Calculated properties

Formula  Symmetry  Method  Result  experimental value
tetragonal CsMnFeN2  I-4m2, #119  DFT-r2SCAN  computed least direct gap 0.68 eV  -
La2ScAlO6  R32  DFT-r2SCAN  net magnetic moment 0.00 μB per atom  -
Li2TlBO3  P-1  DFT-r2SCAN  computed least direct gap 3.01 eV  -
trigonal thorium disulfide  P-3m1, #164  r2SCAN+rVV10  computed least direct gap 3.19 eV  -
layered perovskite Sr2VO4  -  DFT-r2SCAN  volume 13.1 Å³ per atom  volume 13.22 Å³/atom (diffraction)
orthorhombic MnCo4Ga  Cmmm, #65  DFT-r2SCAN  density 8.53 g/cm³; cohesive energy 4.31 eV/atom; states at Fermi level 0.685 per eV per atom  -
rhombohedral NaTlFe2O6  R3, #146  r2SCAN+U  volume 10.7 Å³ per atom  -
tetragonal Sc2Ir5Pt  P4/mmm, #123  DFT-r2SCAN  density 17.08 g/cm³; energy above competing phases 8 meV/atom; cohesive energy 6.90 eV/atom; states at Fermi level 0.99 per eV per atom  -
orthorhombic Li2BaCaI6  Amm2, #38  DFT-r2SCAN  computed least direct gap 3.74 eV  -
rhombohedral Mg2SeS  R-3m, #166  a learned potential, quasi-harmonic to first order, on a structure that the potential relaxed and DFT didn't  mean linear thermal expansion at 300 K by a learned potential 16.1 10⁻⁶/K; mean linear thermal expansion from 300 to 1000 K by a learned potential 17.1 10⁻⁶/K; mean Grüneisen parameter at 300 K by a learned potential 1.81; thermal pressure coefficient at 300 K by a learned potential 3.67 MPa/K; thermal expansion along a at 300 K by a learned potential 16.1 10⁻⁶/K; thermal expansion along b at 300 K by a learned potential 16.1 10⁻⁶/K  -
orthorhombic SnO·2H2O  Cmc21, #36  r2SCAN+rVV10  density 3.25 g/cm³; energy above competing phases 90 meV/atom; cohesive energy 3.75 eV/atom  -
Fe3Br5F2  P2/m  r2SCAN+U+rVV10  largest atomic moment 3.97 μB; magnetisation 0.15 T; lead of parallel spins over the best other order -2 meV per magnetic atom  -
hexagonal CaY4Si3O13  P-6, #174  DFT-r2SCAN  net magnetic moment 0.00 μB per atom  -
monoclinic LaCrMoO6  C2/c, #15  r2SCAN+U  net magnetic moment 0.00 μB per atom  -
defect stannite cadmium indium telluride  -  HSEsol  net magnetic moment 0.00 μB per atom  -
tetragonal Co2O(PO4)  I41/amd, #141  r2SCAN+U  net magnetic moment 0.00 μB per atom  -
NaFeCr2O8  C2/m  DFT-PBE  density 3.03 g/cm³; energy above competing phases -25 meV/atom; cohesive energy 4.99 eV/atom  -
hexagonal PbSn3  P-6m2, #187  DFT-PBEsol  density 7.72 g/cm³; states at Fermi level 0.51 per eV per atom  -
TlMn3Te4  P63/mmc  a learned potential, on a structure that the potential relaxed and DFT didn't  volume by a learned potential, on a structure that it relaxed and DFT didn't 26.66 Å³ per atom; formation energy by a learned potential, on a structure that it relaxed and DFT didn't -0.469 eV per atom; energy above rivals by a learned potential, on a structure that it relaxed and DFT didn't 9 meV per atom  -
orthorhombic InSn2I4Cl  Fmm2, #42  r2SCAN+rVV10  net magnetic moment 0.00 μB per atom  -
cubic Li2MgTl  Fm-3m, #225  DFT-PBE  density 5.17 g/cm³; energy above competing phases 13 meV/atom; cohesive energy 1.88 eV/atom; states at Fermi level 0.32 per eV per atom  -
triclinic K9(CN2)4(N3)  P1, #1  DFT-r2SCAN  density 2.04 g/cm³; energy above competing phases 34 meV/atom; cohesive energy 4.28 eV/atom  -
orthorhombic Sr4Ni3O9  Imm2, #44  r2SCAN+U  density 5.52 g/cm³  -
monoclinic PbFe2Te4  C2/m, #12  r2SCAN+rVV10  density 6.38 g/cm³; energy above competing phases 133 meV/atom; cohesive energy 3.36 eV/atom  -